First-principles data

FeIrP (No. 38), -2% biaxial strain in the (001) plane
functional: DFT-PBE
cell length a: 3.593 Å
cell length b: 10.31 Å
c-axis length: 6.147 Å
volumetric mass density: 12.21 g cm⁻³
average nearest-neighbor distance ⟨dNN⟩: 2.250 Å
d_min(Ir–first shell): 2.257 Å

Fe₃Co₃Ga₂C (No. 99), -0.5% biaxial strain in the (001) plane
functional: DFT-PBEsol
DOS near EF (about ±0.2 eV): 0.720 states/eV per atom
DOS spin polarization near EF: -62.90 %
largest single-site spin moment (m_max): 2.447 μB

Ge₄S₃Se₅ (No. 5), +2% biaxial strain in the (001) plane
functional: SevenNet-l3i5 (machine-learned potential)
average volume per atom: 28.8 Å^3/atom

PbCd3S4 (R3m)
functional: DFT-PBEsol
ΔEf: -0.52 eV per atom

W₅Mo (No. 65), -2% uniaxial strain along [100]
functional: DFT-PBE
cell length a: 3.116 Å
cell length b: 4.536 Å
c-axis length: 13.54 Å
volumetric mass density: 17.62 g cm⁻³
average nearest-neighbor distance ⟨dNN⟩: 2.740 Å
d_min(Mo–first shell): 2.734 Å

Sr₂ZrTiO₆ (No. 87), +3% biaxial strain in the (110) plane
functional: DFT-HSE06
calculated minimum direct band gap: 3.889 eV

Sr2HfFeO6 (Fm-3m)
functional: AM05
magnetic moment per atom: 0.20 Bohr magnetons per atom

Zr₃VC₄ (No. 221), -1% biaxial strain in the (110) plane
functional: DFT-PBEsol
DOS near EF (about ±0.2 eV): 0.333 states/eV per atom
strain energy per atom: 4.163 meV per atom
mean in-plane stress σ∥ (positive = tensile): -5.517 GPa

FeCo₆Ni₅ (No. 156)
functional: optB88-vdW
magnetic moment per atom: 1.25 Bohr magnetons per atom

4H-GaSe, -1.2% biaxial strain in the (0001) plane
functional: vdW-DF-cx
calculated band gap: 1.05 eV
lab value: GaSe (P63mc): band gap 2.3 eV (film, 3 layers, 77 K, scanning tunnelling spectroscopy)

ZnCd₃Se₂Te₂ (No. 156)
functional: SevenNet-0 (machine-learned potential)
softest optical mode frequency at q = 0 (negative if unstable): 23.80 1/cm

PdPt₂Co₃O₆ (No. 12), at 16 GPa
functional: DFT-r2SCAN
maximum first-shell bond length around cobalt: 1.867 Å
ΔV/V: -5.547 %

MgNiFe4O8 (R3m), at 6 GPa
functional: SCAN
magnetic moment per atom: 0.28 Bohr magnetons per atom
lab value: MgNiFe4O8 (alloy, Fd-3m): saturation moment per atom 0.2132 μB (nanostructure, 5 K, SQUID saturation magnetization)

MnRuO₃ (No. 161), +2% biaxial strain in the (0001) plane
functional: DFT-PBE
average volume per atom: 10.5 Å^3/atom

TiMoSe₂S₂ (No. 187), -3% biaxial strain in the (0001) plane, other dimensions held
functional: DFT-r2SCAN
DOS near EF (about ±0.2 eV): 0.210 states/eV per atom

ZrGeO₄ (No. 166), on the lattice of ZrHfO4
functional: DFT-PBEsol
calculated band gap: 1.16 eV